ordered Ge0.5Si0.5O2 in F-43m | r2SCAN | arithmetic mean of the Voigt and Reuss shear moduli 42.46 GPa | isotropic Young's modulus in the Voigt–Reuss–Hill (VRH) scheme 116.0 GPa | second-order elastic constant C11 173.6 GPa | second-order elastic constant C12 129.1 GPa | second-order elastic constant C44 65.33 GPa
FeCoNi2 in C2/m | SevenNet-l3i5 (machine-learned potential) | arithmetic mean of the Voigt and Reuss shear moduli 80.61 GPa | isotropic Young's modulus in the Voigt–Reuss–Hill (VRH) scheme 210.7 GPa | Poisson's ratio from the Hill-averaged bulk and shear moduli 0.307 | polycrystalline P-wave velocity 5.707 km s⁻¹ | transverse acoustic velocity v_T in polycrystalline form 3.011 km s⁻¹ | Debye temperature Θ_D from the average sound velocity 452.9 K
ZrSi5N8 in I-4 | PET-OMat-S (machine-learned potential) (remark: doubtful: the cell is unstable against strain in DFT) | arithmetic mean of the Voigt and Reuss shear moduli 77.20 GPa | isotropic Young's modulus in the Voigt–Reuss–Hill (VRH) scheme 207.2 GPa | second-order elastic constant C11 277.5 GPa | second-order elastic constant C12 232.8 GPa | second-order elastic constant C13 171.5 GPa | second-order elastic constant C33 271.3 GPa
niobium monophosphide in P-6m2 | PET-OMat-S (machine-learned potential) | arithmetic mean of the Voigt and Reuss shear moduli 116.2 GPa | isotropic Young's modulus in the Voigt–Reuss–Hill (VRH) scheme 287.9 GPa | energy relative to the I41md phase -3.80 meV per atom | Poisson's ratio from the Hill-averaged bulk and shear moduli 0.239 | polycrystalline P-wave velocity 7.308 km s⁻¹ | transverse acoustic velocity v_T in polycrystalline form 4.280 km s⁻¹
CsCl-type CsBr in Pm-3m | r2SCAN | arithmetic mean of the Voigt and Reuss shear moduli 9.46 GPa | isotropic Young's modulus in the Voigt–Reuss–Hill (VRH) scheme 23.59 GPa | second-order elastic constant C11 30.63 GPa | second-order elastic constant C12 8.01 GPa | second-order elastic constant C44 8.39 GPa [measured: shear modulus = 8.8 GPa (cubic, polycrystal, 293 K), Young's modulus = 23 GPa (cubic, 293 K, polycrystalline average calculated from single-crystal elastic data), C11 = 30.63 GPa (CsCl type, single crystal, 298 K), C12 = 8.07 GPa (CsCl type, single crystal, 298 K, adiabatic), C44 = 7.5 GPa (single crystal, 293 K, ultrasonic)]
TiMoN2 in P-3m1 | PET-OMAD-S (machine-learned potential) | arithmetic mean of the Voigt and Reuss shear moduli 186.7 GPa | isotropic Young's modulus in the Voigt–Reuss–Hill (VRH) scheme 465.1 GPa | second-order elastic constant C11 497.2 GPa | second-order elastic constant C12 162.4 GPa | second-order elastic constant C13 203.3 GPa | second-order elastic constant C33 641.4 GPa
InAlP2 in P3m1 | PET-OMAD-S (machine-learned potential) | arithmetic mean of the Voigt and Reuss shear moduli 34.40 GPa | isotropic Young's modulus in the Voigt–Reuss–Hill (VRH) scheme 89.19 GPa | second-order elastic constant C11 120.3 GPa | second-order elastic constant C12 53.72 GPa | second-order elastic constant C13 40.79 GPa | second-order elastic constant C33 146.2 GPa
aluminum orthoniobate in P2/c | WC | arithmetic mean of the Voigt and Reuss shear moduli 93.85 GPa | isotropic Young's modulus in the Voigt–Reuss–Hill (VRH) scheme 244.7 GPa | Poisson's ratio from the Hill-averaged bulk and shear moduli 0.304 | polycrystalline P-wave velocity 8.120 km s⁻¹ | transverse acoustic velocity v_T in polycrystalline form 4.312 km s⁻¹
CsKMgSe2 in P-4m2 | PET-OMAD-S (machine-learned potential) | arithmetic mean of the Voigt and Reuss shear moduli 9.91 GPa | isotropic Young's modulus in the Voigt–Reuss–Hill (VRH) scheme 26.44 GPa | second-order elastic constant C11 37.83 GPa | second-order elastic constant C12 21.68 GPa | second-order elastic constant C13 17.97 GPa | second-order elastic constant C33 48.28 GPa
Al8C3Ge3 in C2/m | SevenNet-0 (machine-learned potential) (remark: doubtful: it relaxed to a cell whose proportions differ from the given one's by over 8%) | arithmetic mean of the Voigt and Reuss shear moduli 25.50 GPa | isotropic Young's modulus in the Voigt–Reuss–Hill (VRH) scheme 68.88 GPa | Poisson's ratio from the Hill-averaged bulk and shear moduli 0.351 | polycrystalline P-wave velocity 5.637 km s⁻¹ | transverse acoustic velocity v_T in polycrystalline form 2.704 km s⁻¹ | Debye temperature Θ_D from the average sound velocity 359.4 K
diamond-cubic germanium | MACE-MPA-0 (machine-learned potential) | arithmetic mean of the Voigt and Reuss shear moduli 42.89 GPa | isotropic Young's modulus in the Voigt–Reuss–Hill (VRH) scheme 107.8 GPa | second-order elastic constant C11 113.8 GPa | second-order elastic constant C12 53.97 GPa | second-order elastic constant C44 54.64 GPa | Poisson's ratio from the Hill-averaged bulk and shear moduli 0.257 [measured: shear modulus = 55.3 GPa, Young's modulus = 130 GPa, C11 = 129 GPa (single crystal, 300 K), C12 = 48.8 GPa (single crystal, 298 K), C44 = 67.3 GPa (diamond structure, elastic wave velocity), Poisson's ratio = 0.278 (cubic)]
ordered ZrS1.5Se0.5 in P3m1 | LDA | arithmetic mean of the Voigt and Reuss shear moduli 29.62 GPa | isotropic Young's modulus in the Voigt–Reuss–Hill (VRH) scheme 72.21 GPa | second-order elastic constant C11 141.3 GPa | second-order elastic constant C12 28.42 GPa | second-order elastic constant C13 11.08 GPa